Simulation summary

## AgSnF8 in Cc
r²SCAN results
crystal density: 4.53 g/cm³
cohesive energy (E_coh): 3.05 eV/atom

## rhombohedral CuO₂Tb in R3̄m, No. 166, temperature: 1200
PET-OMat corrected by r2SCAN, by classical dynamics results
average coefficient of linear thermal expansion between 300 K and 1200 K from MD simulations using a DFT-corrected machine-learning potential: 5.3 10⁻⁶/K

## Sr2Sb in I4/mmm
r²SCAN results
V/N: 37.8 Å3/atom
expt.: volume = 36.29 Å³/atom (diffraction)

## cubic Co₃NSb in Fd3̄m, No. 227
PBEsol results
crystal density: 8.67 g/cm³
total density of states (TDOS) at E_F: 0.79 per eV per atom